First-principles data

We ran GGA-PBEsol on Ba3Hf2SnO9 (space group P-3m1) and found that its electron band mass is 0.70 mₑ.
When unstrained ZnS (F-43m) is measured, the highest zone-centre phonon is 278 cm⁻¹ (at 16 K, by Raman scattering). When zinc-blende ZnS ((001) in-plane biaxial strain of +2%, no out-of-plane cell relaxation) is calculated with GGA-PBEsol (remark: without LO-TO splitting), the highest optical phonon frequency at Γ is 261 cm-1.